GeSi₉C₂ (Cm), +3% biaxial strain in the (010) plane
functional: DFT (PBEsol)
mean atomic volume: 17.1 Å³/atom

tetragonal bismuth(III) oxychloride (P4/nmm)
functional: CHGNet 0.3.0+D3(BJ) (machine-learned potential)
mean atomic volume: 18.4 Å³/atom
lab value: volume 18.52 Å³/atom (diffraction)

cubic perovskite strontium tin oxide, +2% uniaxial strain along [001]
functional: DFT (PBE)
mean atomic volume: 14.1 Å³/atom
lab value: unstrained SrSnO3 (Pnma): volume 13.13 Å³/atom (diffraction)

rock-salt CaSe (Fm-3m), +2.4% uniaxial strain along [111]
functional: DFT-LDA
mean atomic volume: 24.5 Å³/atom

TiTa₃C₄ (Pmmm), +1.5% uniaxial strain along [010]
functional: DFT (PBE)
mean atomic volume: 11.1 Å³/atom

rutile-type copper difluoride (P4₂/mnm), +1.2% biaxial strain in the (001) plane
functional: DFT (PBEsol)
mean atomic volume: 11.3 Å³/atom
lab value: unstrained CuF2 (P21/c): volume 11.57 Å³/atom (diffraction)

NiCo₅Ti₄ (P4/mmm), +1.6% uniaxial strain along [100]
functional: PET-OMat-S (machine-learned potential)
mean atomic volume: 12.7 Å³/atom

NbZrCSi (R3m)
functional: DFT (PBE)
mean atomic volume: 15.2 Å³/atom

Ag₃In₂Ge₂ (C2/m)
functional: DFT (PBE)
mean atomic volume: 20.4 Å³/atom

Heusler AlCu₂Zr (Fm3̄m)
functional: SCAN
mean atomic volume: 14.8 Å³/atom

SnSi₄ (Cm)
functional: GFN1-xTB (tight binding)
mean atomic volume: 23.7 Å³/atom

perovskite AlTi₃N, +3% uniaxial strain along [110]
functional: DFT-LDA
mean atomic volume: 13.5 Å³/atom

Pd₄Se₃S₅ (R3), +0.8% biaxial strain in the (0001) plane
functional: DFT (r2SCAN)
mean atomic volume: 18.6 Å³/atom

Ag6TeSe5 (P3m1)
functional: PET-OMat-S (machine-learned potential)
mean atomic volume: 26.9 Å³/atom

GaAuCa₆ (C2/m)
functional: PET-OMAD-S (machine-learned potential)
mean atomic volume: 31.7 Å³/atom

Ge₃Si (P4̄m2)
functional: GFN1-xTB (tight binding)
mean atomic volume: 23.7 Å³/atom

Si₅C₄Sn (R3m), at 15 GPa
functional: DFT (PBEsol)
mean atomic volume: 11.4 Å³/atom

Mg₄As₂S (P6̄m2), P-6m2 order with 100% unlike pairs
functional: DFT (PBE)
mean atomic volume: 26.6 Å³/atom

BaErPI₂ (P6̄m2), at 6 GPa
functional: rVV10
mean atomic volume: 36.4 Å³/atom

NbTiO₄ (Pmn2₁)
functional: PET-OMat-S (machine-learned potential)
mean atomic volume: 11.5 Å³/atom

NiIr₄Si₁₀ (I4/m)
functional: DFT (PBE)
mean atomic volume: 15.1 Å³/atom

MoWN₂ (P3̄m1), +1.6% biaxial strain in the (10-10) plane
functional: DFT (PBE)
mean atomic volume: 10.4 Å³/atom

Zn₃Cu₂O₅ (Imm2)
functional: DFT (r2SCAN)
mean atomic volume: 11.7 Å³/atom

AlTiBi₂O₆ (P4/mmm)
functional: DFT (r2SCAN)
mean atomic volume: 11.5 Å³/atom

SiC₃ (R3m), +1.5% biaxial strain in the (0001) plane
functional: DFT (PBEsol)
mean atomic volume: 8.3 Å³/atom

ScSb₃Se₃Te₃ (R3m)
functional: SevenNet-0+D3(BJ) (machine-learned potential)
mean atomic volume: 28.1 Å³/atom

InAg₂La (Fm3̄m), +1.5% biaxial strain in the (110) plane
functional: DFT (PBE)
mean atomic volume: 24.1 Å³/atom
lab value: unstrained InAg2La (Fm-3m): volume 22.90 Å³/atom (diffraction)

beta-silver monoiodide
functional: DFT (PBE)
mean atomic volume: 36.1 Å³/atom
lab value: volume 34.03 Å³/atom (diffraction)

Sn₅Si₇ (P3m1)
functional: PET-OMAD-S (machine-learned potential)
mean atomic volume: 25.5 Å³/atom

SnSi2 (I4/mmm)
functional: DFT (r2SCAN)
mean atomic volume: 19.7 Å³/atom

indium(II) telluride-II, at 2 GPa
functional: DFT (r2SCAN)
mean atomic volume: 29.1 Å³/atom
lab value: InTe (Fm-3m) at ambient pressure: volume 29.22 Å³/atom (diffraction)

MoHf₂N₃ (P3̄m1)
functional: DFT (PBE)
mean atomic volume: 11.2 Å³/atom